* orthorhombic NbNiOs (space group Cmcm): r2SCAN+rVV10 compression modulus 283 GPa
* trigonal AlGa7N8 (space group P3m1): r2SCAN+rVV10 compression modulus 202 GPa
* Ti6GaC (space group R-3): DFT-r2SCAN compression modulus 128 GPa
* trigonal In5Na6Sb6Sn (space group P31m): DFT-r2SCAN compression modulus 29 GPa
* hexagonal Ge5Sr9 (space group P6_3/m): DFT-r2SCAN compression modulus 32 GPa
* rhombohedral B4Ni (space group R-3m): r2SCAN+rVV10 compression modulus 260 GPa
* orthorhombic OsScW (space group Cmcm): r2SCAN+rVV10 compression modulus 227 GPa
* monoclinic S4Sn3 (space group C2/m): r2SCAN+rVV10 compression modulus 40 GPa
* hexagonal CdLaPd (space group P-62m): DFT-r2SCAN compression modulus 76 GPa
* orthorhombic lithium nickel phosphate (space group Cmcm): r2SCAN+U compression modulus 134 GPa [expt.: LiNiPO4 (Pnma): bulk modulus 94 GPa (powder, synchrotron XRD in a diamond anvil cell to 39.7 GPa)]
* orthorhombic Cs2Pt3Se4 (space group Fmmm): r2SCAN+rVV10 compression modulus 28 GPa
* hexagonal CGe3Zr5 (space group P6_3/mcm): DFT-r2SCAN compression modulus 142 GPa
* orthorhombic InZnZr (space group Cmmm): DFT-r2SCAN compression modulus 99 GPa
* W15NiRu48 (space group Fmm2): DFT-r2SCAN compression modulus 331 GPa
* monoclinic La5Mo2O12 (space group C2/m): DFT-r2SCAN compression modulus 145 GPa
* Dy3Ni4Si4 (space group Immm): DFT-r2SCAN compression modulus 132 GPa
* orthorhombic Ga5La2Zn3 (space group Ibam): DFT-r2SCAN compression modulus 79 GPa
* rhombohedral As3Co3NiS5 (space group R3): DFT-r2SCAN compression modulus 124 GPa
* MgZnSe2 (space group Pmn21): r2SCAN+rVV10 compression modulus 58 GPa
* monoclinic Bi2ClInS4 (space group C2/m): r2SCAN+rVV10 compression modulus 49 GPa
* tetragonal Bi3La4Te (space group I4/mmm): DFT-r2SCAN compression modulus 53 GPa
* tetragonal Ni2Si2Zr (space group I4/mmm): DFT-r2SCAN compression modulus 184 GPa
* tetragonal CaIr2Nb2 (space group I4/mmm): DFT-r2SCAN compression modulus 157 GPa
* Zn2AlO2N (space group Cmc21): r2SCAN+rVV10 compression modulus 172 GPa